{"formula": "C2H4B7N7", "sg": "Pm, monoclinic", "xc": "r2SCAN, static, by perturbation theory", "powder-averaged static d [pm/V]": 7.51, "largest static d for like polarisations [pm/V]": 10.93}
{"formula": "Ca3GeCl3", "sg": "Pm-3m, cubic", "xc": "DFT (PBEsol)", "density [g/cm³]": 2.66, "energy above competing phases [meV/atom]": 117, "states at Fermi level [per eV per atom]": 0.53}
{"formula": "TlHg3Cd3GeAs3Se12", "sg": "R3, rhombohedral", "case": "(10-11) surface", "xc": "r2SCAN+rVV10", "remark": "may be polar", "surface energy [J/m2]": 0.52}
{"formula": "Y3Te2Se2", "sg": "Cmmm, orthorhombic", "xc": "r2SCAN+rVV10", "spin polarisation of the current, negative for the minority spin [%]": 0.00, "root-mean-square Fermi velocity [10⁵ m/s]": 6.73, "lowest plasma frequency of any direction [eV]": 2.96, "resistivity times mean free path [10⁻¹⁶ Ω m²]": 30.4, "resistivity times mean free path, along the best axis [10⁻¹⁶ Ω m²]": 27.4, "resistivity times mean free path, along the worst axis [10⁻¹⁶ Ω m²]": 35.4}
{"formula": "HgS", "sg": "Pnma, orthorhombic", "xc": "r2SCAN+rVV10", "bulk modulus [GPa]": 27, "measured": "HgS (phase not stated): bulk modulus = 68.6 GPa"}
{"formula": "MnCu7", "sg": "I4/mmm, tetragonal", "xc": "DFT (r2SCAN)", "density [g/cm³]": 8.74, "energy above competing phases [meV/atom]": 14, "cohesive energy [eV/atom]": 3.82, "states at Fermi level [per eV per atom]": 0.31}
{"formula": "BeNiO2", "sg": "P4_2/mmc, tetragonal", "xc": "DFT (r2SCAN)", "volume [Å³/atom]": 8.2}
{"formula": "BaSn2O5", "sg": "Pbam, orthorhombic", "case": "wavelength: 266, thickness: 1000, diameter: 30, bias: 2, gap: HSE06, bands: semilocal, hole mobility: 0.75", "xc": "a photodiode's simulation (drift-diffusion from r2SCAN and HSE06, with an input set by hand)", "remark": "with an input set by hand", "photodiode bandwidth [GHz]": 16.34, "quantum efficiency at 266 nm [%]": 100, "bandwidth-efficiency product [GHz]": 16.33, "saturation current density [A/cm²]": 922.1}
{"formula": "Li3SnGe2", "sg": "Cmmm", "case": "(100) surface", "xc": "r2SCAN+rVV10", "work function [eV]": 3.97}
{"formula": "Rh2Te", "sg": "Fm-3m, cubic", "case": "(210) surface", "xc": "DFT (PBEsol)", "work function [eV]": 4.65}
{"formula": "LiCoSiO4", "sg": "P4122", "xc": "r2SCAN+U", "bulk modulus [GPa]": 189}
{"formula": "CuPt2TiO7", "sg": "P-1, triclinic", "xc": "r2SCAN+U", "largest atomic moment [μB]": 0.68, "magnetisation [T]": 0.00, "lead of parallel spins over the best other order [meV per magnetic atom]": -1}
{"formula": "Bi2SnTe4", "sg": "R-3m, rhombohedral", "xc": "r2SCAN+rVV10", "volume [Å³/atom]": 33.9}
{"formula": "LiGeN", "sg": "R3m, rhombohedral", "xc": "HSE06+D3", "formation energy [eV/atom]": -0.39}
{"formula": "Sr3Bi2O", "sg": "Pbam, orthorhombic", "case": "temperature: 300, bands: hse06", "xc": "Boltzmann transport at a constant relaxation time (r2SCAN's bands fitted to HSE06's, with spin-orbit coupling)", "Seebeck coefficient without doping at 300 K [μV/K]": -47}
{"formula": "MgTa2O6", "sg": "P4_2/mnm, tetragonal", "xc": "hybrid DFT (HSE06)", "calculated band gap [eV]": 4.46, "measured": "band gap = 4.28 eV (absorption edge in optical transmission)"}